[DFT-PBEsol] rutile-type IrO₂: resistivity from phonons at 300 K (in the basal plane) = 6.949 μΩ cm, resistivity from phonons at 300 K (along c) = 11.32 μΩ cm, electron-phonon coupling constant λ = 0.156, electrons' mean free path at 300 K = 16.30 nm; vs measured: resistivity = 28 μΩ cm (rutile, single crystal, in the basal plane, 300 K, resistivity), resistivity = 49 μΩ cm (rutile, single crystal, along c, 300 K, resistivity)
[DFT-PBEsol] rhombohedral Sb, -2% biaxial strain in the (0001) plane: resistivity from phonons at 300 K (in the basal plane) = 40.45 μΩ cm, resistivity from phonons at 300 K (along c) = 39.41 μΩ cm, electron-phonon coupling constant λ = 0.310, electrons' mean free path at 300 K = 14.60 nm; vs measured: unstrained Sb (R-3m): resistivity = 42.47 μΩ cm (single crystal, along c, 348 K, current 7 deg from trigonal axis, approximate absolute value); unstrained Sb (trigonal, R-3m): resistivity = 38.6 μΩ cm (single crystal, in the basal plane, 273 K)
[DFT-PBEsol] TiAl3-type TaGa₃: resistivity from phonons at 300 K (in the basal plane) = 26.83 μΩ cm, resistivity from phonons at 300 K (along c) = 29.29 μΩ cm, electron-phonon coupling constant λ = 0.168, electrons' mean free path at 300 K = 17.31 nm
[DFT-PBEsol] Pt₂Al₃ [P-3m1], +1% uniaxial strain along [0001], other dimensions held: resistivity from phonons at 300 K (in the basal plane) = 5.443 μΩ cm, resistivity from phonons at 300 K (along c) = 9.774 μΩ cm, electron-phonon coupling constant λ = 0.172, electrons' mean free path at 300 K = 28.78 nm
[DFT-PBEsol] LaRh₂B₂C [I4/mmm]: resistivity from phonons at 300 K (in the basal plane) = 15.01 μΩ cm, resistivity from phonons at 300 K (along c) = 23.18 μΩ cm, electron-phonon coupling constant λ = 0.386, electrons' mean free path at 300 K = 8.858 nm
[DFT-PBEsol] NaCl-type InTe, -3% biaxial strain in the (111) plane, other dimensions held: resistivity from phonons at 300 K (in the basal plane) = 13.31 μΩ cm, resistivity from phonons at 300 K (along c) = 12.46 μΩ cm, electron-phonon coupling constant λ = 0.520, electrons' mean free path at 300 K = 8.806 nm; vs measured: unstrained InTe (cubic rocksalt, Fm-3m): electron–phonon coupling constant = 0.63 (by McMillan's formula, specific heat with McMillan formula)
[DFT-PBEsol] bcc Ta, +1% biaxial strain in the (001) plane, other dimensions held: resistivity from phonons at 300 K (in the basal plane) = 13.54 μΩ cm, resistivity from phonons at 300 K (along c) = 13.26 μΩ cm, electron-phonon coupling constant λ = 0.971, electrons' mean free path at 300 K = 3.494 nm; vs measured: unstrained Ta (Im-3m): resistivity = 12.5 μΩ cm, electron–phonon coupling constant = 0.69 (tunnelling); unstrained Ta (bcc, Im-3m): resistivity = 13 μΩ cm (bulk)
[DFT-PBEsol] VZrC₂ [P-6m2], on the lattice of VTaC2: resistivity from phonons at 300 K (in the basal plane) = 37.71 μΩ cm, resistivity from phonons at 300 K (along c) = 6.889 μΩ cm, electron-phonon coupling constant λ = 0.285, electrons' mean free path at 300 K = 10.58 nm
[DFT-r2SCAN] AlB2-type VB₂: resistivity from phonons at 300 K (in the basal plane) = 9.333 μΩ cm, resistivity from phonons at 300 K (along c) = 6.523 μΩ cm, electron-phonon coupling constant λ = 0.319, electrons' mean free path at 300 K = 9.439 nm; vs measured: resistivity = 13 μΩ cm, resistivity = 16 μΩ cm (AlB2 type, 293 K)
[DFT-r2SCAN] rock-salt LaS [Fm-3m], +3% biaxial strain in the (001) plane: resistivity from phonons at 300 K (in the basal plane) = 24.40 μΩ cm, resistivity from phonons at 300 K (along c) = 18.75 μΩ cm, electron-phonon coupling constant λ = 0.485, electrons' mean free path at 300 K = 5.577 nm; vs measured: unstrained LaS (Fm-3m): resistivity = 25 μΩ cm (295 K); unstrained LaS (cubic, Fm-3m): resistivity = 25 μΩ cm
[DFT-r2SCAN] gamma-MoC [P-6m2]: resistivity from phonons at 300 K (in the basal plane) = 7.839 μΩ cm, resistivity from phonons at 300 K (along c) = 10.13 μΩ cm, electron-phonon coupling constant λ = 0.182, electrons' mean free path at 300 K = 22.61 nm; vs measured: MoC (hexagonal): resistivity = 50 μΩ cm; MoC (phase not stated): electron–phonon coupling constant = 0.67
[DFT-PBEsol] PdSe [P6₃/mmc] (remark: doubtful: the k-mesh, or the interpolation on it, may be too coarse): resistivity from phonons at 300 K (in the basal plane) = 47.07 μΩ cm, resistivity from phonons at 300 K (along c) = 27.47 μΩ cm, electron-phonon coupling constant λ = 0.932, electrons' mean free path at 300 K = 4.248 nm
[DFT-r2SCAN] D022 TiAl3 [I4/mmm]: resistivity from phonons at 300 K (in the basal plane) = 9.266 μΩ cm, resistivity from phonons at 300 K (along c) = 10.11 μΩ cm, electron-phonon coupling constant λ = 0.169, electrons' mean free path at 300 K = 16.00 nm; vs measured: TiAl3 (I4/mmm): resistivity = 20 μΩ cm (film, approximate value)
[DFT-r2SCAN] TiVB₂ [P4/mmm]: resistivity from phonons at 300 K (in the basal plane) = 7.226 μΩ cm, resistivity from phonons at 300 K (along c) = 7.553 μΩ cm, electron-phonon coupling constant λ = 0.316, electrons' mean free path at 300 K = 12.38 nm
[DFT-PBEsol] CsCl-type YZn, +1.5% uniaxial strain along [001]: resistivity from phonons at 300 K (in the basal plane) = 70.00 μΩ cm, resistivity from phonons at 300 K (along c) = 56.78 μΩ cm, electron-phonon coupling constant λ = 0.809, electrons' mean free path at 300 K = 1.967 nm, lowest optical phonon at the zone centre (negative if imaginary) = 145.1 cm⁻¹; vs measured: unstrained YZn (β' (ordered beta-brass type), Pm-3m): resistivity = 30 μΩ cm (single crystal, 298 K, approximate value)
[DFT-r2SCAN] ordered W₀.₇₅Mo₀.₂₅ [P4/mmm]: resistivity from phonons at 300 K (in the basal plane) = 5.454 μΩ cm, resistivity from phonons at 300 K (along c) = 5.444 μΩ cm, electron-phonon coupling constant λ = 0.297, electrons' mean free path at 300 K = 16.44 nm
[DFT-r2SCAN] α-Zr, -1% biaxial strain in the (0001) plane: resistivity from phonons at 300 K (in the basal plane) = 45.75 μΩ cm, resistivity from phonons at 300 K (along c) = 37.45 μΩ cm, electron-phonon coupling constant λ = 0.541, electrons' mean free path at 300 K = 3.934 nm; vs measured: Zr (hcp, P63/mmc): electron–phonon coupling constant = 0.41 (by McMillan's formula, Coulomb pseudopotential taken as 0.13); unstrained Zr (P63/mmc): resistivity = 42.4 μΩ cm (295 K); unstrained Zr (α, hcp, P63/mmc): resistivity = 41 μΩ cm (298 K)
[DFT-PBEsol] SrRh₂P₂ [I4/mmm]: resistivity from phonons at 300 K (in the basal plane) = 31.70 μΩ cm, resistivity from phonons at 300 K (along c) = 31.98 μΩ cm, electron-phonon coupling constant λ = 0.506, electrons' mean free path at 300 K = 4.683 nm
[DFT-PBEsol] D022-TiGa₃, +0.5% biaxial strain in the (001) plane: resistivity from phonons at 300 K (in the basal plane) = 12.01 μΩ cm, resistivity from phonons at 300 K (along c) = 13.11 μΩ cm, electron-phonon coupling constant λ = 0.218, electrons' mean free path at 300 K = 12.19 nm
[DFT-r2SCAN] bcc Rb, +2.4% biaxial strain in the (111) plane, other dimensions held: resistivity from phonons at 300 K (in the basal plane) = 6.838 μΩ cm, resistivity from phonons at 300 K (along c) = 6.442 μΩ cm, electron-phonon coupling constant λ = 0.121, electrons' mean free path at 300 K = 41.04 nm; vs measured: unstrained Rb (Im-3m): resistivity = 12 μΩ cm (291 K, conductivity, solid); unstrained Rb (bcc (A2), Im-3m): resistivity = 11.29 μΩ cm
[DFT-r2SCAN] AlB2-type ZrB2 [P6/mmm]: resistivity from phonons at 300 K (in the basal plane) = 4.824 μΩ cm, resistivity from phonons at 300 K (along c) = 5.900 μΩ cm, electron-phonon coupling constant λ = 0.126, electrons' mean free path at 300 K = 47.42 nm; vs measured: resistivity = 9.2 μΩ cm (AlB2 type, 293 K), resistivity = 10 μΩ cm (AlB2-type hexagonal, ceramic, 300 K, four-probe ac resistivity)
[DFT-PBEsol] RhCuAl₂ [P3m1], on the lattice of AgCuAl2: resistivity from phonons at 300 K (in the basal plane) = 16.44 μΩ cm, resistivity from phonons at 300 K (along c) = 15.78 μΩ cm, electron-phonon coupling constant λ = 0.591, electrons' mean free path at 300 K = 6.493 nm
[DFT-PBEsol] cubic TiC, +0.8% biaxial strain in the (001) plane: resistivity from phonons at 300 K (in the basal plane) = 13.33 μΩ cm, resistivity from phonons at 300 K (along c) = 12.87 μΩ cm, electron-phonon coupling constant λ = 0.204, electrons' mean free path at 300 K = 20.98 nm; vs measured: unstrained TiC (Fm-3m): resistivity = 70 μΩ cm (ceramic, 293 K); unstrained TiC (cubic, Fm-3m): resistivity = 52.5 μΩ cm
[DFT-PBEsol] TiMoC [I-4m2], on the lattice of VMoC: resistivity from phonons at 300 K (in the basal plane) = 34.57 μΩ cm, resistivity from phonons at 300 K (along c) = 49.60 μΩ cm, electron-phonon coupling constant λ = 0.412, electrons' mean free path at 300 K = 3.931 nm
[DFT-PBEsol] rock-salt NbC [Fm-3m], -1.6% biaxial strain in the (001) plane: resistivity from phonons at 300 K (in the basal plane) = 14.65 μΩ cm, resistivity from phonons at 300 K (along c) = 19.40 μΩ cm, electron-phonon coupling constant λ = 0.769, electrons' mean free path at 300 K = 4.553 nm; vs measured: unstrained NbC (Fm-3m): resistivity = 19 μΩ cm, electron–phonon coupling constant = 0.61; unstrained NbC (cubic, Fm-3m): resistivity = 51 μΩ cm
[DFT-PBEsol] TaWSi [P3m1], on the lattice of TaNbSi: resistivity from phonons at 300 K (in the basal plane) = 36.02 μΩ cm, resistivity from phonons at 300 K (along c) = 36.82 μΩ cm, electron-phonon coupling constant λ = 1.035, electrons' mean free path at 300 K = 3.141 nm
[DFT-PBEsol] AlB2-type TiB₂ [P6/mmm]: resistivity from phonons at 300 K (in the basal plane) = 6.019 μΩ cm, resistivity from phonons at 300 K (along c) = 7.555 μΩ cm, electron-phonon coupling constant λ = 0.114, electrons' mean free path at 300 K = 41.20 nm; vs measured: resistivity = 7 μΩ cm, resistivity = 6.5 μΩ cm (single crystal, along c, 293 K)
[DFT-PBEsol] Zr₂Ni [I4/mcm], at 1.5 GPa: resistivity from phonons at 300 K (in the basal plane) = 60.75 μΩ cm, resistivity from phonons at 300 K (along c) = 68.94 μΩ cm, electron-phonon coupling constant λ = 0.729, electrons' mean free path at 300 K = 2.376 nm
[DFT-PBEsol] CuAl2-type AgIn₂, -1% biaxial strain in the (001) plane: resistivity from phonons at 300 K (in the basal plane) = 9.169 μΩ cm, resistivity from phonons at 300 K (along c) = 10.53 μΩ cm, electron-phonon coupling constant λ = 0.590, electrons' mean free path at 300 K = 10.36 nm
[DFT-PBEsol] ZrTaC₂ [P4/nmm]: resistivity from phonons at 300 K (in the basal plane) = 20.58 μΩ cm, resistivity from phonons at 300 K (along c) = 27.70 μΩ cm, electron-phonon coupling constant λ = 0.519, electrons' mean free path at 300 K = 6.522 nm
[DFT-r2SCAN] ordered Ti₀.₅Zr₀.₅N [P-6m2], on the lattice of HfZrN2: resistivity from phonons at 300 K (in the basal plane) = 56.63 μΩ cm, resistivity from phonons at 300 K (along c) = 21.93 μΩ cm, electron-phonon coupling constant λ = 0.538, electrons' mean free path at 300 K = 4.657 nm
[DFT-r2SCAN] hexagonal Ag₂O: resistivity from phonons at 300 K (in the basal plane) = 36.88 μΩ cm, resistivity from phonons at 300 K (along c) = 36.94 μΩ cm, electron-phonon coupling constant λ = 0.484, electrons' mean free path at 300 K = 3.550 nm